Computed values

[SevenNet-l3i5 (machine-learned potential)] Pt3Ag5 [Cmmm]: lowest ω_opt(Γ) (< 0 if imaginary) = 73.39 1/cm
[PET-MAD-S 1.6 (machine-learned potential)] Pt2PbGa2 [P63/mmc] (remark: without LO-TO splitting): highest phonon wavenumber at q = 0 (without LO–TO splitting) = 194 1/cm
[r²SCAN] AlB2-type ZrB2 [P6/mmm], -3% uniaxial strain along [1-100]: lattice constant a = 3.097 Å, c = 3.581 Å, crystal density = 6.203 g cm⁻³, nearest-neighbor distance averaged over all atoms = 2.021 Å, shortest bond length from B to its first coordination sphere = 1.771 Å, distance from B to its farthest first-shell neighbor = 1.818 Å [experiment: unstrained ZrB2 (AlB2-type hexagonal (C32), P6/mmm): a = 3.167, c = 3.531 Å (ceramic, X-ray diffraction); unstrained ZrB2 (P6/mmm): density 6.17 g/cm³ (ceramic, hot-pressed)]
[SevenNet-0 (machine-learned potential)] UCo2Ni2In [C2221]: B0 = 144 GPa
[HISS] IrCo2AgAl4 [C2]: calculated E_gap = 0.00 eV
[PBEsol+D3] Li2HgSiS2Se2 [Ama2] (remark: doubtful): directionally averaged hole effective mass (harmonic mean) = 1.208 m0
[r²SCAN] CuInGa4Se8 [P-42m]: effective mass of electrons = 0.14 m0
[r²SCAN] LaAuAl [C2/m]: B0 = 66 GPa
[revTPSS] CoNi3Cu4 [P4mm]: calculated E_gap = 0.00 eV
[GGA-PBEsol] CaBiF6 [P-3]: cell volume per atom = 21.7 Å³/atom
[r2SCAN+D3(BJ)] C5FeO5 [C2/c], -1% biaxial strain in the (001) plane (remark: doubtful): directionally averaged hole effective mass (harmonic mean) = 6.154 m0
[r2SCAN+rVV10] Ti2RuNi2Si5 [P4mm]: cell volume per atom = 12.6 Å³/atom
[HSE] Tl2RbAsF6 [Fm-3m]: crystal density = 5.507 g cm⁻³, nearest-neighbor distance averaged over all atoms = 2.361 Å, lattice constant a = 9.375 Å, mean Tl-site bond distance (CN = 12) = 3.328 Å
[GGA-PBEsol] Nb4PbC2 [R-3m]: formation energy per atom = -0.41 eV per atom
[WC] rock-salt InN [Fm-3m], -2.4% biaxial strain in the (001) plane: lowest ω_opt(Γ) (< 0 if imaginary) = 185.9 1/cm
[HSE] ErLuNi2Ga4 [Amm2]: calculated E_gap = 0.00 eV